Volume: calculated and measured

TiNI (Pmmn). Calculations give 23.71 Å³/atom with PBE. Experiment gives 20.68 Å³/atom (diffraction).

BaBe2(BO3)2 (Fddd). Calculations give 10.9 Å³/atom with r²SCAN. Measurements give 10.89 Å³/atom (diffraction).

fcc Pb. Calculations give 30.05 Å³/atom with PBEsol, 28.71 Å³/atom with HSE06+D3, 28.92 Å³/atom with LDA, 30.99 Å³/atom with vdW-DF3-opt2, 30.86 Å³/atom with PBE0, 30.86 Å³/atom with HSE06, 31.88 Å³/atom with PBE and 31.17 Å³/atom with r²SCAN. In the lab it is 30.33 Å³/atom (diffraction) and 30.32 Å³/atom (diffraction).

LiEuGe2 (Pnma). Calculations give 22.6 Å³/atom with PBE+U and 21.51 Å³/atom with r²SCAN. In the lab it is 22.07 Å³/atom (200 K, diffraction).